DFT-PBE gives Ga₅Al₃As₈ (space group P3m1, No. 156) (P3m1 order with 12% unlike pairs) a density of 4.514 g/cc, an average nearest-neighbor distance ⟨dNN⟩ of 2.483 Å, a lattice constant a of 4.050 Å and a c-axis lattice parameter of 26.65 Å. MACE-MPA-0+D3(BJ) (machine-learned potential) predicts that InGa2AlS6 (space group Cm) has a V/N of 20 Å3/atom. GFN1-xTB (tight binding) gives InAlPAs (space group R3m, No. 160) a V/N of 24 Å3/atom. PET-MAD-S 1.6 (machine-learned potential) gives Ga₄As₂N₃Sb₃ (space group Cm, No. 8) a minimum optical phonon frequency ω_min at the Γ point (imaginary modes negative) of -41.71 cm⁻¹. SevenNet-0 (machine-learned potential) predicts that HfCo2NiSi4 (space group Pm) has a V/N of 13 Å3/atom. WC predicts that hcp Sn (space group P63/mmc) (started as hcp) has a density of states within about 0.2 eV of the Fermi energy of 0.515 states/eV per atom, a mean carrier speed at the Fermi energy of 12.34 10⁵ m/s and a relative total energy (P63/mmc phase taken as zero) of -18.31 meV/atom. DFT-PBE predicts that Pb₈S₆SeTe (space group R-3m, No. 166) (-1.5% uniaxial strain along [0001], other dimensions held) has a hole eff. mass (directional harmonic avg.) of 0.139 m_e, a total energy per atom referenced to zero strain of 1.573 meV/atom and a uniaxial stress (tension positive) of -1.132 GPa. PBE+U predicts that In₂Cr₄O₉ (space group Pbam, No. 55) has a net spin moment of 0.7 μB/atom. rev-vdW-DF2 gives In₂Al₄N₅Sb (space group P3m1, No. 156) (-1% biaxial strain in the (0001) plane) a density of states within about 0.4 eV of the Fermi energy of 0.112 states/eV per atom, a total energy per atom referenced to zero strain of 2.933 meV/atom and an average in-plane stress (tensile positive) of -3.198 GPa. DFT-PBEsol predicts that KScTi₂O₆ (space group I-42m, No. 121) has a lattice constant a of 5.286 Å, a c-axis lattice parameter of 7.800 Å, a density of 4.202 g/cc and an average nearest-neighbor distance ⟨dNN⟩ of 2.040 Å. DFT-r2SCAN gives Cr₃SnO (space group P-4m2, No. 115) a net spin moment of 0.0 μB/atom. When unstrained ZnTe (F-43m) is measured, the volume is 28.22 Å³/atom (diffraction). DFT-PBE predicts that sphalerite zinc telluride (-1.5% uniaxial strain along [110]) has a V/N of 29 Å3/atom. rev-vdW-DF2 gives B₆N₅P (space group R32, No. 155) a hole eff. mass (directional harmonic avg.) of 0.462 m_e. DFT-PBE predicts that InGaN2 (space group P63mc) (at 6 GPa) (remark: doubtful: the gap is so narrow that the bands may be inverted) has a me* of 0.07 m_e. DFT-PBEsol gives Sb2B3N5 (space group R3m) (at 5 GPa) a density of states within about 0.2 eV of the Fermi energy of 0.255 states/eV per atom. PW91 gives HfZrTi₂N₄ (space group Cmme, No. 67) a density of states within about 0.4 eV of the Fermi energy of 0.394 states/eV per atom. rev-vdW-DF2 predicts that CoNiSi₄ (space group R-3m, No. 166) (at 2.5 GPa) has a V/N of 13 Å3/atom. PET-OMat-S (machine-learned potential) gives Pt₂NCl (space group P-4m2, No. 115) (-0.8% biaxial strain in the (001) plane) (remark: without LO-TO splitting) a highest Γ-point phonon frequency of 712 cm⁻¹. GFN1-xTB (tight binding) gives NiCu₇ (space group Cmmm, No. 65) a V/N of 14 Å3/atom. EAM (force field) predicts that B11 TiAg (space group P4/nmm) (-0.75% uniaxial strain along [100]) has a minimum optical phonon frequency ω_min at the Γ point (imaginary modes negative) of 83.32 cm⁻¹. DFT-PBE gives Au₄VO₄ (space group I-42m, No. 121) (+3% uniaxial strain along [001], other dimensions held) a density of states within about 0.2 eV of the Fermi energy of 0.352 states/eV per atom. DFT-PBE predicts that Hf₂SnSiO₈ (space group Immm, No. 71) has a calculated Eg of 2.4 eV. PET-MAD-S 1.6 (machine-learned potential) gives MgTl₂As₂ (space group R-3m, No. 166) a bulk modulus B of 45 GPa. LDA+U predicts that BaSrTi₂O₆ (BST50) (space group P4/mmm, No. 123) (remark: doubtful) has a hole eff. mass (directional harmonic avg.) of 1.134 m_e.